DFT results

cristobalite-type BPO4 by HSE06, on the structure from r²SCAN0 => high-frequency dielectric constant (HSE06) 2.47; vs lab value: electronic permittivity = 2.7 (tetragonal I-4, single crystal, in the basal plane, 300 K, FTIR reflectivity)
NbSr2N3 in C2/c, No. 15 by HSE06, on the structure from r²SCAN+rVV10 => high-frequency dielectric constant (HSE06) 5.30
Sn2MgO3 in Cmcm, No. 63 by HSE06, on the structure from r²SCAN+rVV10 => high-frequency dielectric constant (HSE06) 5.83
MoSnO4 in I41md, No. 109 by HSE06, on the structure from HSEsol => high-frequency dielectric constant (HSE06) 6.51
AlTa2O6 in P42/mnm by HSE06, on the structure from r²SCAN => high-frequency dielectric constant (HSE06) 5.89
Si2TeS2 in Cc, No. 9 by HSE06, on the structure from r²SCAN+rVV10 => high-frequency dielectric constant (HSE06) 5.69
Sc2TeO6 in P321, No. 150 by HSE06, on the structure from r²SCANh => high-frequency dielectric constant (HSE06) 3.77
YGd3O6 in Ia-3, No. 206 by HSE06, on the structure from r²SCAN => high-frequency dielectric constant (HSE06) 3.69
perovskite GaYO3 by HSE06, on the structure from r²SCAN => high-frequency dielectric constant (HSE06) 4.01
CaHgO2 in R-3m by HSE06, on the structure from r²SCANh => high-frequency dielectric constant (HSE06) 3.66
ordered Ga0.5Al0.5N in P3m1, No. 156 by HSE06, on the structure from r²SCAN => high-frequency dielectric constant (HSE06) 4.61; vs lab value: Ga0.5Al0.5N (alloy, P63mc): electronic permittivity = 4.4 (film, in the basal plane, infrared ellipsometry)
Sn2BaO3 in Cmcm, No. 63 by HSE06, on the structure from r²SCAN+rVV10 => high-frequency dielectric constant (HSE06) 4.72
CrMgO4 in Cmcm, No. 63 by HSE06, on the structure from r²SCAN => high-frequency dielectric constant (HSE06) 3.34
SnO in Cmcm, No. 63 by HSE06, on the structure from r²SCAN+rVV10 => high-frequency dielectric constant (HSE06) 6.80
antiperovskite BiCa3N by HSE06, on the structure from r²SCANh => high-frequency dielectric constant (HSE06) 9.13
Ca3(PO4)2 in R-3m by HSE06, on the structure from r²SCAN => high-frequency dielectric constant (HSE06) 2.93
BaY2Se4O12 in P-1, No. 2 by HSE06, on the structure from r²SCANh => high-frequency dielectric constant (HSE06) 2.91
CaN6 in Fddd, No. 70 by HSE06, on the structure from r²SCANh => high-frequency dielectric constant (HSE06) 2.93
GaCdSbS in R3m, No. 160 by HSE06, on the structure from r²SCANh => high-frequency dielectric constant (HSE06) 8.56
SrBi2O6 in P-31m by HSE06, on the structure from r²SCAN => high-frequency dielectric constant (HSE06) 3.84
SnCrAsO6 in P-31c, No. 163 by HSE06, on the structure from r²SCAN+U => high-frequency dielectric constant (HSE06) 4.37
Nb2ZnBa3O9 in P-3m1, No. 164 by HSE06, on the structure from r²SCAN => high-frequency dielectric constant (HSE06) 4.45
Gd3CuO6 in P-1 by HSE06, on the structure from r²SCAN => high-frequency dielectric constant (HSE06) 4.71
α-SnS by HSE06, on the structure from r²SCAN+rVV10 => high-frequency dielectric constant (HSE06) 11.89; vs lab value: electronic permittivity = 14 (single crystal, along c, 300 K, oscillator fit to polarised far-infrared reflectivity)